Calculated properties

* ordered Ta₁.₅Nb₀.₅Co (Fmm2): DFT-HSE06 bulk modulus B 234 GPa
* CsLiOsO₄ (I-4): r²SCAN+D3(BJ) wavenumber of the lowest-lying optical phonon at the Brillouin zone centre (negative if imaginary) 70.10 1/cm
* SrLiSb (P-6m2), on the lattice of SrLiBi: DFT-HSE06 theoretical Eg 0.83 eV
* CsRbTe (F-43m): PET-MAD-S 1.6 (machine-learned potential) average volume per atom 55.8 Å³/atom
* ReSSe (P-3m1): OFR2 DOS within ~0.2 eV of EF 0.644 states/eV per atom
* NbPtSi (Pnma): DFT-r2SCAN DOS within ~0.4 eV of EF 0.527 states/eV per atom, Hill shear modulus 92.20 GPa, E_VRH 244.2 GPa, ν (Hill average) 0.324, aggregate compressional wave velocity VP 5.547 km s⁻¹, shear sound speed (polycrystalline) 2.830 km s⁻¹
* V2Ru5Ir (Amm2): DFT (LDA) theoretical Eg 0.00 eV
* Be₂Cd₃STe₄ (Imm2), at 4 GPa: WC theoretical minimum vertical band gap 1.016 eV
* A-type Y₂O₃ (P-3m1), +1.8% [0001]/[11-20] shear strain: r²SCAN+D3(BJ) static dielectric constant ε0 18.1; vs experimental value: unstrained Y2O3 (cubic, Ia-3): static permittivity 15
* CsAlH2 (Cmcm): GW (G₀W₀@HSE06) theoretical minimum vertical band gap 2.174 eV
* Si (Ia-3), [111] axis strained uniaxially by +2.4%: DFT-r2SCAN (remark: metallic, and in good metals electrons carry most of the heat; the lattice part leaves out scattering by electrons, so may be too high) wavenumber of the lowest-lying optical phonon at the Brillouin zone centre (negative if imaginary) 174.3 1/cm, average lattice thermal conductivity at 300 K 33.90 W/(m K), κ_lat ⊥ c at 300 K 32.89 W/(m K), κL along the c axis at 300 K 35.91 W/(m K), mean phonon thermal conductivity κph at 300 K, excluding phonon-isotope scattering 35.03 W/(m K); vs experimental value: unstrained Si (Ia-3): thermal conductivity 20 W/(m K) (polycrystal, 300 K, measured total)
* ZrSc₇Sn₄ (I-42m): PET-OMat-S (machine-learned potential) heat of formation -0.56 eV per atom
* ordered Ca₂In₀.₅Ga₂.₅Si (Imm2): DFT-PBEsol DOS within ~0.4 eV of EF 0.399 states/eV per atom
* K₂AgRhF₆ (Fm-3m): DFT-PBEsol (remark: without LO-TO splitting) ω_max(Γ) 516 1/cm
* Ca2LaTaO6 (R-3), at 10 GPa: DFT-r2SCAN theoretical minimum vertical band gap 4.540 eV
* MgLu₂Al₇ (P-4m2): DFT-r2SCAN average volume per atom 19.8 Å³/atom
* IrPt (P4/nmm), using the FePt cell parameters: DFT-PBEsol theoretical Eg 0.00 eV
* SrCu3O4 (Cmmm), -1.5% uniaxial strain along [010]: DFT-PBEsol net spin moment 0.04 μB/atom
* mohite (Cu₂SnS₃), [001] axis strained uniaxially by -0.5%: DFT-r2SCAN average volume per atom 19.9 Å³/atom; vs experimental value: unstrained Cu2SnS3 (Cc): volume 20.11 Å³/atom (diffraction)
* ordered In₀.₂₅Ga₀.₇₅P (P3m1): vdW-DF3-opt1 average volume per atom 21.5 Å³/atom
* BaSnO₃ (Cmmm), using the BaTiO₃ cell parameters: DFT-r2SCAN theoretical minimum vertical band gap 3.083 eV; vs experimental value: unstrained BaSnO3 (cubic perovskite, Pm-3m): smallest direct gap 3.1 eV (single crystal, optical transmission)
* Cd₄Zn₃S₆Se (R3m): DFT (LDA) theoretical minimum vertical band gap 0.503 eV
* Ti₂BiSb₃ (Fmm2): DFT-PBEsol average volume per atom 21.6 Å³/atom
* Sc₂Sn (I4/mmm): DFT-PBEsol bulk modulus B 69 GPa